{"compound": "SiO2-on-silicon system with (001) substrate orientation", "system": "Si dangling bond (backed by three O) with added SH (charge 0; 3.3 Å into the amorphous SiO2 from the interface; nearest its centre are S at 0.8 Å, H at 1.2 Å and Si at 1.5 Å) in a stack", "method": "PBEsol on HSE06 geometries", "remark": "atoms' shifts narrowly missed their lab check; one small model of the interface", "change in Si 2p binding energy on introducing the defect (initial-state model, single atom, higher in value of 2 kinds of site 4.0 Å from the defect centre) [eV]": 0.11, "defect-induced O 1s BE shift in the initial-state approximation (one atom, 4.1 Å from the defect center) [eV]": 0.05, "mean initial-state O 1s core-level shift (CLS) in binding energy due to the defect for 2 atoms at 4.6 Å from its centre [eV]": 0.07, "defect-induced O 1s BE shift in the initial-state approximation (one atom, 4.7 Å from the defect center) [eV]": 0.06, "defect-induced O 1s BE shift in the initial-state approximation (one atom, 4.9 Å from the defect center) [eV]": 0.06}
{"compound": "amorphous SiO2 with 4.1 OH/nm²", "system": "reaction O-H* + Ti(NMe2)4 → O-Ti(NMe2)3* + HNMe2 (Ti(NMe2)4 = tetrakis(dimethylamido)titanium) at a full inhibitor layer of bis(dimethylamino)dimethylsilane (bound by SiMe2(NMe2)2 + H* → SiC4H12N* + C2H7N; 2.1 per nm²), less one molecule per cell,, 1.45 nm² cell, gas at 10 Pa", "method": "transition-state theory on rev-vdW-DF2//r2SCAN+rVV10", "remark": "not checked against measurements; one patch of a glass that a learned potential made; the reference layer relaxed to a lower form; the slab has a lower form; with estimated vibrations", "Arrhenius activation energy of the reaction from the adsorbed state at 250 °C [eV]": 0.05, "log10 k_fwd (k_fwd in s⁻¹, adsorbed reactant) at 250 °C": 11.3, "log10 kr (reverse reaction, kr in s⁻¹) at 250 °C": 8.7, "log10 of the fraction of impinging molecules that react at 250 °C": -2.4}
{"compound": "model native oxide of W: a-WO3, 4.1 OH nm⁻²", "system": "tetrakis(dimethylamido)hafnium adsorbed on a full inhibitor layer of acetic acid (bound by AcOH + OH* → C2H3O2* + H2O; 3.4 per nm²), less one molecule per cell,, 1.46 nm² cell", "method": "transition-state theory on r2SCAN+rVV10", "remark": "not checked against measurements; one patch of a glass that a learned potential made; with estimated vibrations", "kB T² d ln k_des/dT for molecular desorption at 250 °C [eV]": 1.51, "log10 A (s⁻¹), molecular desorption, 250 °C": 22.4, "log10(k_des/s⁻¹) for molecular desorption at 150 °C": 4.5, "log10(k_des/s⁻¹) for molecular desorption at 250 °C": 7.9, "log10(k_des/s⁻¹) for molecular desorption at 350 °C": 10.2}
{"compound": "diamond (carbon)", "system": "vacancy, net spin 2 μB at charge 0 and 3 μB at charge -1, in a metastable form at charge 0", "method": "r2SCAN", "remark": "such values missed their lab check", "free-to-bound emission linewidth at 0 K (electron capture in charge state 0) [eV]": 0.20, "PL FWHM (0 K, hole capture, initial charge -1) [eV]": 0.22}
{"compound": "bare α-Al2O3(0001)", "system": "Zr atom (bonded to 4 Cl, and to 3 O of the surface) of intact adsorbed ZrCl4, coverage 0.73 per nm²", "method": "PBEsol ΔSCF on r2SCAN+rVV10 geometries", "remark": "its lab check passed, but had no case like this; its calibration, in a metal, may not carry over; less sure, as electrons probably drifted into a level that the hole pulls down; less sure for a transition metal in a compound", "Zr 3d5/2 core ionization energy (relative to the vacuum level of the surface with no adsorbate, calibrated using one experimental peak) [eV]": 187.54}
{"compound": "zinc oxide", "space_group": "P63mc", "system": "intrinsic I1 fault on the (0001) plane, repeated every 50 Å", "method": "r2SCAN", "remark": "not checked against measurements", "calculated narrowing of the energy gap Eg [eV]": 0.021, "ΔE_VBM (E_VBM minus that of the perfect crystal) [eV]": 0.011, "ΔEc relative to the perfect crystal (positive = higher in energy) [eV]": -0.010}
{"compound": "pair of neutral Br and Pb atoms in vacuum", "system": "lowest electronic state found, spin-unrestricted", "method": "scalar-relativistic r2SCAN", "twice the total spin projection (2S_z) at 0.35 Å": 1, "twice the total spin projection (2S_z) at 0.4 Å": 3, "twice the total spin projection (2S_z) at 0.45 Å": 3, "twice the total spin projection (2S_z) at 0.5 Å": 3, "twice the total spin projection (2S_z) at 0.6 Å": 3, "twice the total spin projection (2S_z) at 0.7 Å": 3}
{"compound": "surface-hydroxylated m-ZrO2(-111) (4.5 OH_br/nm²)", "system": "S atom (in C2H5S; bonded to C, and to Zr of the surface; accepting 2 H bonds from O) of reacted EtSH (split into C2H5S (on Zr) and H (on O)), coverage 0.75 per nm²", "method": "r2SCAN ΔSCF on r2SCAN+rVV10 geometries", "remark": "not checked against measurements; other products may be lower", "S 2p3/2 binding energy shift vs. S bound to H and C in gaseous EtSH [eV]": -3.16, "initial-state part of the S 2p3/2 shift (relative to S bonded to H and C in gaseous EtSH) [eV]": -0.97, "final-state (screening) part of the S 2p3/2 shift (relative to S bonded to H and C in gaseous EtSH) [eV]": -2.19}
{"compound": "Be-doped rocksalt ZnO with 25% of the cation sites substituted", "system": "stress-free, one quasi-random Zn36Be12O48 cell", "method": "r2SCAN+rVV10", "remark": "this method missed its lab check", "energy difference from the wurtzite phase, E − E_wurtzite [meV per formula unit]": 326.0}
{"compound": "gallium nitride", "system": "Ge incorporated on the N sublattice, charge 0, spin 1/2, about C1 symmetry, nucleus: Ge with 4 Ga at 2.24 to 2.33 Å, part of the defect and with the most spin", "method": "HSE06", "CQ(⁷³Ge) [MHz]": -124, "asymmetry of the EFG tensor": 0.02, "integrated spin magnetization in the atom's Voronoi volume [electrons]": 0.399, "site-projected net spin of s character (PAW sphere) [electrons]": 0.004, "atomic p spin population ρp (PAW sphere) [electrons]": 0.268, "integrated d spin density inside the atomic PAW sphere [electrons]": 0.002}
{"compound": "dissociation of aqueous [WO(O2)2(H2O)2] into H⁺ and [WO(O2)2(OH)(H2O)]⁻", "system": "ligand, in any protonation state: peroxide", "method": "r2SCAN-D4/SMD//B3LYP-D4 with no outer waters and a literature proton hydration energy", "remark": "the same calculation in ωB97M-V/SMD missed its lab check; the method's mean absolute error on like measurements is 4.0 log units", "pK_a at 25 °C": -3.6}
{"compound": "PtAl2", "space_group": "Fm-3m", "system": "fluorite-type structure", "lab value": "a = 5.912 Å (anti-CaF2 type, powder XRD with LaB6 standard)", "method": "PBEsol", "cell length a [Å]": 5.896}
{"compound": "amorphous Ga-Zn mixed oxide with a molar Ga-to-Zn ratio of 1:5", "system": "Zn atom (bonded to 4 O; 3.81 Å from the defect) at interstitial H (charge -1; as a hydroxyl; nearest metals Zn at 2.5 Å, Zn at 2.6 Å, Zn at 2.7 Å, Zn at 3.0 Å and Zn at 3.0 Å)", "method": "r2SCAN", "remark": "not checked against measurements; a learned potential made the glass; it may ionize in a larger cell; metals trap two of the electrons, and in HSE06 such forms are almost never as stable as charge +1; without the cell's charged background, about 0.2 eV higher per unit of positive charge; with the core hole its sign may differ", "ΔEB(Zn 1s, initial state) with respect to the pristine-film Zn average [eV]": -0.06, "Zn 1s binding energy shift without final-state effects, relative to the same atom in the absence of the defect [eV]": 0.23}
{"compound": "Al5W", "space_group": "P6322", "system": "substitutional Cl (Cl_W) in the off-centre configuration", "method": "LAK + defect scattering theory", "remark": "not checked against measurements; only the initial slope, as a whole at.% may add far less", "direction-averaged residual resistivity per atomic percent in the dilute limit [μΩ cm per at.%]": 97.2}
{"compound": "gaseous PH2(NHMe)", "system": "name: (methylamino)phosphine", "method": "ωB97M-V//ωB97X-D3(BJ)", "remark": "not checked against measurements", "vertical ionization energy [eV]": 9.34, "adiabatic IP [eV]": 8.22}
{"compound": "Ta atom adsorbed on Si-terminated C40-TaSi2(10-11)", "system": "top atoms shifted to the lowest form found in the cut's own cell", "method": "r2SCAN", "remark": "this method missed its lab check on pure metals' adatoms; its lowest form is Ta on Si's site plus Si adatom; a lower path may exist", "migration barrier along [010] [eV]": 1.49, "effective diffusion barrier along [010], formation energy plus migration barrier, stoichiometric crystal at 300 °C [eV]": 2.97, "TS energy along [010] relative to the unreconstructed defect [eV]": 1.41, "Em (⊥ [010]) [eV]": 1.68, "diffusion activation energy Q = E_f + Em across [010], stoichiometric crystal at 300 °C [eV]": 3.16, "diffusion barrier across [010] measured from the lowest-energy metastable state on the pathway [eV]": 1.60}
{"compound": "clean W(110)", "system": "reaction C2H3O2* → C2H3O* + O* at a full inhibitor layer of acetic acid (bound by AcOH → C2H3O2* + ½ H2; 7.4 per nm²), 1.48 nm² cell", "method": "RPBE//r2SCAN+rVV10", "remark": "r2SCAN+rVV10 missed its lab check on layers' densities and losses; the products may lie far above their lowest places", "E_rxn, adsorbed final state [eV]": 2.30}
{"compound": "a-InGaZnO4 model prepared by cooling at 270 K/ps", "system": "O atom (bonded to 1 In and 2 Zn; 3.61 Å from the defect) at interstitial H (charge -1; as a hydroxyl; nearest metals In at 2.7 Å, In at 2.8 Å, Ga at 3.2 Å, In at 3.5 Å and Zn at 3.5 Å)", "method": "LAK on r2SCAN geometries", "remark": "such values missed their lab check; a learned potential made the glass; it may ionize in a larger cell; metals trap two of the electrons, and in HSE06 such forms are almost never as stable as charge +1", "C_Q(¹⁷O) [MHz]": 4.06}
{"compound": "the reaction SiHCl* → SiH* + Cl* on Si-terminated MnP-type RhSi(011) (axes b < a < c)", "method": "optB88-vdW//rev-vdW-DF2", "remark": "the same calculation in rev-vdW-DF2 missed its lab check", "activation energy (Ea) relative to the adsorbed reactant state [eV]": 0.34}
{"compound": "clean Mo(110)", "system": "ordered monolayer of the carboxylic acid C3H6O2 (R-COOH → RCOO* + ½ H2, R = ethyl), 3.58 molecules per nm², 1 per cell", "method": "optB88-vdW on rev-vdW-DF2 geometries", "remark": "not checked against measurements; a carboxylate has bent over, and binds through its carbon too", "SAM formation energy per molecule vs the unfunctionalized surface and gas-phase precursor (negative if exothermic) [eV]": -2.49}
{"compound": "pristine (100) surface of TiN", "system": "reaction [C4H9S]* + Mo(cht)(CO)3 → [C4H9S]Mo(cht)(CO)2* + CO (Mo(cht)(CO)3 = tricarbonyl(cycloheptatriene)molybdenum) at a full inhibitor layer of butanethiol (bound by BuSH → C4H9S* + ½ H2; 5.6 per nm²), less one molecule per cell,, 1.78 nm² cell, gas at 10 Pa", "method": "transition-state theory on rev-vdW-DF2//r2SCAN+rVV10", "remark": "not checked against measurements; a higher saddle may lie on the way; a spectator ligand has slipped on or left its metal; from a constrained structure, not a true saddle; the reference layer relaxed to a lower form; the true top may be higher; with estimated vibrations", "log₁₀ of the net reaction rate per surface site (s⁻¹) at 150 °C, side reactions ignored": -36.0, "log₁₀ of the net reaction rate per surface site (s⁻¹) at 250 °C, side reactions ignored": -29.7, "log₁₀ of the net reaction rate per surface site (s⁻¹) at 350 °C, side reactions ignored": -25.5}
{"compound": "SiO2/strained-Si0.75Ge0.25(110) (in-plane lattice constant of Si)", "system": "Si dangling bond (backed by two O and one Si) (charge +1; 1.0 Å into the amorphous SiO2 from the interface; nearest its centre are Si at 0.0 Å, O at 1.6 Å and O at 1.6 Å) in a stack", "method": "PBEsol on HSE06 geometries", "remark": "atoms' shifts narrowly missed their lab check; one small model of the interface", "defect-induced O 1s BE shift in the initial-state approximation (one atom, 3.1 Å from the defect center) [eV]": 0.60, "defect-induced O 1s BE shift in the initial-state approximation (one atom, 3.4 Å from the defect center) [eV]": 0.53, "mean initial-state Si 2p core-level shift (CLS) in binding energy due to the defect for 2 atoms at 3.6 Å from its centre [eV]": 0.49, "mean initial-state O 1s core-level shift (CLS) in binding energy due to the defect for 2 atoms at 3.7 Å from its centre [eV]": 0.51, "defect-induced O 1s BE shift in the initial-state approximation (one atom, 3.8 Å from the defect center) [eV]": 0.39, "defect-induced Ge 2p BE shift in the initial-state approximation (one atom, 3.9 Å from the defect center) [eV]": 0.46}
{"compound": "w-Al0.67Sc0.33N with Ca at 6.25% of the metal sites and charge-balancing vacancies at 2.08% of the N sites", "system": "stress-free, one quasi-random Al29Sc16Ca3N47 cell", "method": "r2SCAN+rVV10", "average Born dynamical charge of N transverse to the c axis [e]": -2.78, "mean Z*zz of N (z ∥ c) [e]": -2.94}
{"compound": "AB-type thermal ALD of Ru on Ru(0001) (A = CpRu(CO)2Me, B = HCOOH)", "system": "doses: 10 Pa for 2 s then 100 Pa for 10 s, with 5 s purges", "method": "a mean-field microkinetic model on optB88-vdW//rev-vdW-DF2 (worse than guessing on published processes)", "remark": "this model missed its lab check; the model has no sink for the precursor's carbon, so any that stays limits growth; near this end, the cycles swing, perhaps falsely, and their mean is taken", "lower bound of the atomic layer deposition temperature window, scanned over 50–400 °C [°C]": 400}
{"compound": "reaction of adsorbed N,N'-dimethylacetamidinate with adsorbed NH3 to give adsorbed N,N'-dimethylacetamidine and adsorbed NH2 on Ni(111)", "system": "HMe-amd: N,N'-dimethylacetamidine, Me-amd: N,N'-dimethylacetamidinate", "method": "r2SCAN+rVV10//rev-vdW-DF2", "remark": "not checked against measurements", "surface reaction energy ΔE, each adsorbate in its own cell [eV]": 0.40}
{"compound": "gaseous In(OH)2", "system": "name: dihydroxoindium", "method": "binary-encounter-Bethe (BEB) theory on Hartree-Fock orbitals with an ωB97M-V threshold", "remark": "not checked against measurements", "k_ion (Maxwellian electrons, kBT = 2 eV) [m³/s]": 2e-16, "k_ion (Maxwellian electrons, kBT = 3 eV) [m³/s]": 1.4e-15, "k_ion (Maxwellian electrons, kBT = 5 eV) [m³/s]": 8.9e-15, "k_ion (Maxwellian electrons, kBT = 10 eV) [m³/s]": 4.6e-14}
{"compound": "pair of neutral Al and S atoms in vacuum", "system": "lowest electronic state found, relative to the separate atoms", "method": "scalar-relativistic Hartree-Fock", "remark": "not checked against measurements", "interaction energy at a separation of 1.5 Å [eV]": 4.598, "interaction energy at a separation of 1.6 Å [eV]": 1.374, "interaction energy at a separation of 1.8 Å [eV]": -1.775}
{"compound": "gold", "space_group": "Fm-3m", "system": "Ag_Au at the (111) intrinsic stacking fault, relative to its site in the bulk", "method": "r2SCAN (VASP)", "remark": "not checked against measurements", "segregation energy in a hexagonally stacked layer 1.2 Å from the fault centre [eV]": 0.002, "site energy at 3.6 Å from the fault center (cubic stacking) [eV]": -0.001, "site energy at 6.0 Å from the fault center (cubic stacking) [eV]": 0.000, "site energy at 10.7 Å from the fault center (cubic stacking) [eV]": 0.000}
{"compound": "MgF2(110)", "system": "reaction Mg* + 2 F* + H2(g) → Mg vacancy + MgHF(g) + HF(g) at a top Mg atom (originally bonded to 5 F), 1.58 nm² cell", "method": "ωB97M-V//r2SCAN+rVV10", "remark": "r2SCAN+rVV10 missed its lab check on which materials etch", "overall ΔE per removed atom [eV]": 7.50}
{"compound": "bare Ru(0001) against amorphous Si3N4 having 4.3 NH2 and 4.3 NH sites per nm²", "system": "initial uptake of bis(ethylcyclopentadienyl)ruthenium after the inhibitor iodoethane (100 Pa; a full layer wherever it stays), precursor at 10 Pa", "method": "transition-state theory on rev-vdW-DF2//r2SCAN+rVV10 (no better than guessing on published processes)", "remark": "this method missed its lab check on sticking probabilities; first steps on ideal surfaces, not a film's selectivity; one patch of a glass that a learned potential made; the slab has a lower form; this approach missed its lab check on selectivity; uptake on Ru(0001) is rough; uptake on Si3N4 is rough", "log10 of the ratio of the uptake rate on Ru(0001) to that on Si3N4 at 150 °C": 15.0, "log10 of the ratio of the uptake rate on Ru(0001) to that on Si3N4 at 250 °C": 12.1, "log10 of the ratio of the uptake rate on Ru(0001) to that on Si3N4 at 350 °C": 10.1}
{"compound": "Al substituting for one Si atom at a depth of 5.1 Å in Si-terminated PtSi(011)", "system": "axes b < a < c", "method": "RPBE on rescaled rev-vdW-DF2 geometries", "remark": "the same calculation in rev-vdW-DF2 missed its lab check on pure metals", "Al-for-Si substitution energy vs. solid aluminum and silicon [eV]": -0.80}
{"compound": "hydroxylated monoclinic HfO2(-111) surface (2.3 terminal OH/nm², 2.3 bridging OH/nm²)", "system": "Cl atom (bonded to Cl; accepting an H bond from O) of intact adsorbed Cl2, coverage 0.76 per nm²", "method": "PBEsol ΔSCF on r2SCAN+rVV10 geometries", "remark": "its lab check passed, but had no case like this; less sure, as electrons probably drifted into a level that the hole pulls down", "Cl 2p3/2 core ionization energy (relative to the vacuum level of the surface with no adsorbate, calibrated using one experimental peak) [eV]": 204.54}